{"formula": "W₃S₅Se", "sg": "P3m1, trigonal", "xc": "GFN1-xTB (tight binding)", "remark": "doubtful: it relaxed to a cell whose proportions differ from the given one's by over 8%", "C13 [GPa]": 15.07, "C33 [GPa]": 76.68, "C44 [GPa]": 15.82, "polycrystalline Poisson's ratio ν (Hill average)": 0.233}
{"formula": "zinc selenogallate (ZnGa₂Se₄)", "sg": "Fd-3m, cubic", "case": "-4.5% axial strain in the [110] direction", "xc": "GLLB-SC", "calculated Eg (direct) [eV]": 1.159, "measured": "unstrained ZnGa2Se4 (defective stannite, I-42m): band gap = 2.32 eV (single crystal, 298 K, optical absorption)"}
{"formula": "Au₃Sn", "sg": "Pmmn, orthorhombic", "xc": "BEEF-vdW", "ΔEf [eV atom⁻¹]": -0.06}
{"formula": "UCuP2", "sg": "I4/mmm", "xc": "HSE06 hybrid DFT", "magnetic moment [Bohr magnetons per atom]": 0.49, "measured": "saturation moment per atom = 0.245 μB (single crystal, magnetisation)"}
{"formula": "ordered Sn₀.₅Ge₀.₂₅Si₀.₂₅N", "sg": "I-42m, tetragonal", "xc": "r2SCAN meta-GGA", "calculated density [g/cm³]": 6.106, "mean NN distance [Å]": 1.941, "a-axis lattice constant [Å]": 4.316, "unit cell dimension c [Å]": 11.51, "⟨d⟩ from the Sn site to its 4 NNs [Å]": 2.428}
{"formula": "KAg₃ZrSe₂S₂", "sg": "Cmm2, orthorhombic", "case": "under biaxial strain of +1% in the (001) plane", "xc": "GLLB-SC", "mh* (harmonic average over directions) [m_e]": 0.887}
{"formula": "gamma-titanium monoaluminide", "sg": "P4/mmm, tetragonal", "case": "+1% axial strain in the [001] direction", "xc": "TPSS", "average DOS within approximately ±0.2 eV of the Fermi level [states/eV per atom]": 0.890, "average Fermi velocity [10⁵ m/s]": 3.747}
{"formula": "hexagonal Sb2Te", "sg": "P-3m1", "case": "+1.5% shear strain between [11-20] and [1-100]", "xc": "r²SCAN-L", "average DOS within approximately ±0.2 eV of the Fermi level [states/eV per atom]": 0.072}
{"formula": "Ti₃Se₅", "sg": "C2/c, monoclinic", "case": "+2.4% axial strain in the [010] direction", "xc": "r2SCAN meta-GGA", "maximum first-shell Se–neighbour separation r_max [Å]": 2.665, "average transverse strain [%]": -0.569}
{"formula": "ordered AgSn₀.₅Si₀.₅Te₂", "sg": "P1, triclinic", "case": "uniaxial strain ∥ [010]: +4.5%, transverse dimensions constant", "xc": "HSE06 hybrid DFT", "calculated band gap [eV]": 0.58}
{"formula": "Zr₂W₃Cr", "sg": "R-3m, rhombohedral", "xc": "PET-OMat-S (machine-learned potential)", "C44 [GPa]": 64.88, "polycrystalline Poisson's ratio ν (Hill average)": 0.334, "aggregate compressional wave velocity VP [km/s]": 4.911, "transverse elastic wave velocity in the polycrystal [km/s]": 2.453, "θD from elastic constants [K]": 313.7}
{"formula": "TiIrCu4", "sg": "F-43m", "case": "+1.2% biaxial strain in the (001) plane", "xc": "HSE06 hybrid DFT", "average DOS within approximately ±0.2 eV of the Fermi level [states/eV per atom]": 0.654, "elastic strain energy [meV/atom]": 3.539, "direction-averaged in-plane stress σip (positive for tension) [GPa]": 3.547}
{"formula": "UPt", "sg": "Cmcm, orthorhombic", "case": "+3.6% (001) biaxial strain, out-of-plane dimension fixed", "xc": "DFT (PBEsol)", "average DOS within approximately ±0.2 eV of the Fermi level [states/eV per atom]": 2.377, "average Fermi velocity [10⁵ m/s]": 1.336, "spin polarization near the Fermi level [%]": 44.89, "elastic strain energy [meV/atom]": 61.64, "direction-averaged in-plane stress σip (positive for tension) [GPa]": 11.88}
{"formula": "HfNbO₄", "sg": "C2/m, monoclinic", "case": "with the lattice vectors of HfVO₄", "xc": "r2SCAN meta-GGA", "mean NN distance [Å]": 1.939, "first-shell ⟨d⟩ at the Nb site [Å]": 1.900}
{"formula": "LiAgPbSe2", "sg": "P2/c", "xc": "Hartree-Fock", "calculated band gap [eV]": 6.04}
{"formula": "LaCuPb", "sg": "P6₃mc, hexagonal", "case": "+1.5% (10-10) biaxial strain, out-of-plane dimension fixed", "xc": "r2SCAN meta-GGA", "average DOS within approximately ±0.2 eV of the Fermi level [states/eV per atom]": 0.208, "elastic strain energy [meV/atom]": 5.022, "direction-averaged in-plane stress σip (positive for tension) [GPa]": 2.029}
{"formula": "PtCu₁₅", "sg": "P-6m2, hexagonal", "xc": "DFT (PBEsol)", "average DOS within approximately ±0.4 eV of the Fermi level [states/eV per atom]": 0.356}
{"formula": "TaMoIr₂Co₄", "sg": "Cmmm, orthorhombic", "case": "-0.75% axial strain in the [001] direction", "xc": "DFT (PBEsol)", "maximum first-shell Co–neighbour separation r_max [Å]": 2.643, "average transverse strain [%]": 0.254}
{"formula": "RbNa2Au3BiP", "sg": "R3m", "xc": "DFT-LDA", "ΔEf [eV atom⁻¹]": -0.32}
{"formula": "beta-InSe", "sg": "P63/mmc", "case": "-2% uniaxial strain along [0001]", "xc": "DFT-LDA", "remark": "without LO-TO splitting", "highest optical phonon frequency at Γ [1/cm]": 236, "measured": "unstrained InSe (P63/mmc): highest zone-centre phonon = 227 cm⁻¹ (micro-Raman at room temperature)"}
{"formula": "C₅H₅NS₃", "sg": "P-1, triclinic", "xc": "HSE06+D3(BJ)", "calculated band gap [eV]": 2.75}
{"formula": "Zn5Ir6Al", "sg": "Immm", "case": "+2% uniaxial strain along [100], other dimensions held", "xc": "r²SCAN+D3(BJ)-ATM", "average DOS within approximately ±0.4 eV of the Fermi level [states/eV per atom]": 0.665, "elastic strain energy [meV/atom]": 6.402, "uniaxial stress σ (positive in tension) [GPa]": 7.460}
{"formula": "LiTlO", "sg": "Pmmn", "xc": "MACE-MPA-0+D3(BJ) (machine-learned potential)", "ΔEf [eV atom⁻¹]": -1.36}
{"formula": "Rb₂K₂AgAuP₂", "sg": "Pm, monoclinic", "case": "under biaxial strain of +0.75% in the (010) plane", "xc": "MACE-MPA-0 (machine-learned potential)", "elastic strain energy [meV/atom]": 0.381, "direction-averaged in-plane stress σip (positive for tension) [GPa]": 0.268}
{"formula": "MgZrSi2O7", "sg": "C2", "xc": "MACE-MPA-0 (machine-learned potential)", "remark": "without LO-TO splitting", "highest optical phonon frequency at Γ [1/cm]": 1100}
{"formula": "tetragonal urea (CH₄N₂O)", "case": "at 2 GPa", "xc": "rVV10", "average electron effective mass [m_e]": 0.73}
{"formula": "Sc₂MnIr₃", "sg": "P-3m1, trigonal", "xc": "DFT (PBEsol)", "magnetic moment [Bohr magnetons per atom]": 0.72}
{"formula": "Sn₃Bi₆SbAs₂", "sg": "C2/m, monoclinic", "xc": "vdW-DF2", "ΔEf [eV atom⁻¹]": 0.13}
{"formula": "Nb2AlN", "sg": "P63/mmc", "case": "-2.4% biaxial strain in the (10-10) plane", "xc": "BEEF-vdW", "average DOS within approximately ±0.2 eV of the Fermi level [states/eV per atom]": 0.288}
{"formula": "C₄H₃IN₂", "sg": "Pnma, orthorhombic", "xc": "PBEsol+D3(BJ)", "mh* (harmonic average over directions) [m_e]": 1.861}
{"formula": "LiCrTe2", "sg": "P-3m1", "case": "spins up-up-down", "xc": "mTASK", "magnetic moment [Bohr magnetons per atom]": 0.25}
{"formula": "Ru₄PtNi", "sg": "Cm, monoclinic", "case": "38% unlike-species pairs, Cm ordering", "xc": "MACE-MPA-0 (machine-learned potential)", "energy relative to the ordered Amm2 structure [meV/atom]": -4.589}